DFT results

Q: What does DFT (r2SCAN) give for Pa2Ir2Sn [P4/mbm]?
A: The density is 15.01 g/cm³, the energy above competing phases is -83 meV/atom, the cohesive energy is 6.97 eV/atom and the states at Fermi level is 0.62 per eV per atom.

Task: estimate the DFT (r2SCAN) result for Mn4FeNi5 [P4/m].
Answer: largest atomic moment 3.77 μB, magnetisation 2.18 T, size of the spin polarisation at Fermi level 48 % and lead of parallel spins over the best other order 42 meV per magnetic atom

Q: What does r2SCAN+U give for Co1 F2 [Fm3̄m]?
A: The magnetic moment is 0.00 μB/atom.

Q: What does DFT (r2SCAN) give for BaSrCuNbO6 [F-43m]?
A: The largest atomic moment is 1.00 μB, the magnetisation is 0.00 T and the lead of parallel spins over the best other order is -111.6 meV per magnetic atom.

Task: estimate the DFT (r2SCAN) result for As1 Mn1 Ru1 [P6̄2m].
Answer: density 8.66 g/cm³, cohesive energy 4.52 eV/atom and states at Fermi level 0.201 per eV per atom

Task: estimate the DFT (r2SCAN) result for Cs2 Mn1 Te2 [Ibam].
Answer: magnetic moment 0.00 μB/atom

Q: What does DFT (r2SCAN) give for Co1 Cr1 O3 [R3c]?
A: The largest atomic moment is 2.35 μB, the magnetisation is 0.77 T and the lead of parallel spins over the best other order is 16.7 meV per magnetic atom.

Q: What does DFT (PBE) give for Cr1 F6 Na1 Rb2 [Fm3̄m]?
A: The volume is 15.7 Å³/atom.
In the lab, it shows a volume of 14.91 Å³/atom (diffraction).